Calculated properties

Task: estimate the r2SCAN meta-GGA result for Y6RuS4 [Cmcm, no. 63].
Answer: volume per atom 22.7 Å3/atom

Task: estimate the r2SCAN meta-GGA result for RbLi3Se2 [C2/m].
Answer: volume per atom 23.4 Å3/atom

Experimentally, Sc(HCO2)3 (R-3c) has a volume of 11.48 Å³/atom (293 K, diffraction).
Task: estimate the r²SCAN+rVV10 result for Sc(HCO2)3 [R-3c].
Answer: volume per atom 10.8 Å3/atom

Q: What does r2SCAN meta-GGA give for YMnAl2 [Cmcm, no. 63]?
A: The volume per atom is 19.4 Å3/atom.

Q: What does r2SCAN meta-GGA give for SrMgGa [C2/m, no. 12]?
A: The volume per atom is 27.9 Å3/atom.

Task: estimate the r2SCAN meta-GGA result for CoNi [Pmma, no. 51].
Answer: volume per atom 10.6 Å3/atom

In the lab, C4H32Ca3O26P2 (P-1) shows a volume of 8.93 Å³/atom (150 K, diffraction).
Task: estimate the r²SCAN+rVV10 result for C4H32Ca3O26P2 [P-1, no. 2].
Answer: volume per atom 8.6 Å3/atom

Q: What does r2SCAN meta-GGA give for Sr2Ru12P7 [P-6]?
A: The volume per atom is 14.6 Å3/atom.

When KV4O10 (Cmcm) is measured, the volume is 13.26 Å³/atom (diffraction).
Q: What does r²SCAN+U give for KV4O10 [Cm, no. 8]?
A: The volume per atom is 13.6 Å3/atom.

Task: estimate the r2SCAN meta-GGA result for FeRh3Al4 [P4/mmm, no. 123].
Answer: volume per atom 12.9 Å3/atom

Q: What does r2SCAN meta-GGA give for CsPaMoO6 [Imma, no. 74]?
A: The volume per atom is 17.7 Å3/atom.

Q: What does r²SCAN+rVV10 give for CsTlTe2Se4 [I-42m, no. 121]?
A: The volume per atom is 32.4 Å3/atom.